First-principles data

r²SCAN+U gives rock-salt cobaltous oxide (Fm-3m) a formation energy per atom of -1.23 eV per atom. As measured, it has a formation enthalpy of -56.9 kcal/mol (298 K).
r²SCAN+rVV10 predicts that Ba3Ga3SiH (Imm2) has a formation energy per atom of -0.51 eV per atom.
r²SCAN+rVV10 gives AgTi2NbS6 (R-3) a formation energy per atom of -1.24 eV per atom.
r2SCAN predicts that Sr2YNbO6 (P21/c) has a formation energy per atom of -3.39 eV per atom.
r²SCAN+rVV10 gives Sr2RuSi (P4/nmm) a formation energy per atom of -0.45 eV per atom.
r2SCAN predicts that ThFeC2 (Amm2) has a formation energy per atom of -0.24 eV per atom.
r2SCAN gives Cs2Li3InO4 (Ibam) a formation energy per atom of -1.74 eV per atom.
r2SCAN gives Zr2Cu (I4/mmm) a formation energy per atom of -0.13 eV per atom. As measured, Zr2Cu (I4/mmm) has a formation enthalpy of -0.1135 eV/atom (high-temperature calorimetry).
r2SCAN gives rhombohedral samarium monoaluminate a formation energy per atom of -3.61 eV per atom. Measurements on SmAlO3 (perovskite, Pnma) find a formation enthalpy of -1790 kJ/mol (298 K).
PBEsol gives LaMg3P3 (P63/mmc) a formation energy per atom of -0.90 eV per atom.
r²SCAN+rVV10 gives Ta2SiB2 (Cmcm) (no spin) a formation energy per atom of -0.51 eV per atom.
r2SCAN predicts that LaZrN2 (P4/nmm) has a formation energy per atom of -1.62 eV per atom.
r2SCAN predicts that diyttrium dioxide sulfide (P63/mmc) has a formation energy per atom of -3.50 eV per atom.
r2SCAN predicts that RhSn (Pnma) has a formation energy per atom of -0.49 eV per atom.
r2SCAN predicts that YCu2 (P6/mmm) has a formation energy per atom of -0.24 eV per atom.
PBE predicts that ThAu2Bi (Fm-3m) has a formation energy per atom of -0.55 eV per atom.
HSE06 gives CaMg2F6 (P-31m) a formation energy per atom of -3.81 eV per atom.
r2SCAN gives AcRu4B4 (P42/n) a formation energy per atom of -0.47 eV per atom.
r2SCAN predicts that Ba2YBiO6 (R-3) has a formation energy per atom of -2.67 eV per atom.
PBE gives BaPdSi3 (I4mm) a formation energy per atom of -0.50 eV per atom.
r²SCAN+rVV10 predicts that RbAuB4N4 (Pmm2) has a formation energy per atom of -1.13 eV per atom.
r2SCAN gives HfTaAl6 (P4/mmm) a formation energy per atom of -0.40 eV per atom.
r2SCAN gives Rh7Ir2Au (P4/mmm) a formation energy per atom of 0.02 eV per atom.
r²SCAN+rVV10 predicts that ScAlCS (P63mc) has a formation energy per atom of -1.11 eV per atom.
r2SCAN gives Gd2Ru5B4 (Fmmm) a formation energy per atom of -0.51 eV per atom.
r²SCAN+rVV10 predicts that Hf6CCl12 (R-3) has a formation energy per atom of -1.90 eV per atom.
r2SCAN gives LiBe4AlN4 (P21/m) a formation energy per atom of -1.15 eV per atom.
PBE gives SrIr2B2 (I4/mmm) a formation energy per atom of -0.54 eV per atom.
r2SCAN predicts that TbAsS (Cmce) has a formation energy per atom of -1.82 eV per atom.
r2SCAN gives Be3HCO3(OH) (Pm) a formation energy per atom of -2.02 eV per atom.
r2SCAN gives HfGeS (P4/nmm) a formation energy per atom of -1.18 eV per atom.
r²SCAN+rVV10 predicts that FeSbS (P21/c) has a formation energy per atom of -0.29 eV per atom.